## ordered Cd0.25Zn0.75S0.75Se0.25 [R3m]
Stillinger-Weber (force field) results
minimum optical phonon frequency ω_min at the Γ point (imaginary modes negative): 124.8 1/cm

## tin carbide [R3m]
HSE06+D3(BJ) results
calculated direct band gap: 1.505 eV

## PtFe [Pm-3m]
DFT (PBEsol) results
remark: not the ground state
ΔEf: -0.01 eV atom⁻¹
measured: PtFe (P4/mmm): formation enthalpy -45.9 kJ/mol (give or take 0.02)

## Ge2Sn [I4/mmm]
rev-vdW-DF2 results
ΔEf: 0.21 eV atom⁻¹

## ZrSnS2Se2 [P3m1]
optB88-vdW results
me*: 0.44 mₑ

## Sc2Ge2S5, two-dimensional crystal
HSEsol results
EA: 4.94 eV

## rock salt silver chloride, (111) plane strained biaxially by +2.4%
DFT (PBEsol) results
average volume per atom: 20.3 A^3/atom
measured: unstrained AgCl (Fm-3m): volume 21.33 Å³/atom (diffraction)

## CrNbS4, two-dimensional crystal
DFT (PBE) results
remark: not the ground state
average DOS within approximately ±0.2 eV of the Fermi level: 0.496 states/eV per atom
near-EF spin polarization: 38.93 %
highest spin moment of any atom: 2.393 Bohr magnetons

## AgCuSn [I4mm]
PET-OMat-S (machine-learned potential) results
average volume per atom: 18.2 A^3/atom

## ZnGeN2 [R3m], +1.6% biaxial strain in the (0001) plane, other dimensions held
PET-MAD-S 1.6 (machine-learned potential) results
total energy per atom referenced to zero strain: 7.182 meV atom⁻¹
mean in-plane normal stress in the tension-positive convention: 6.045 GPa

## Pd2MgNiO4 [C2/m]
DFT (PBE) results
average volume per atom: 11.3 A^3/atom

## W2MoS4Se2, two-dimensional crystal
DFT (PBEsol) results
remark: doubtful
valence band maximum below the vacuum level: 5.83 eV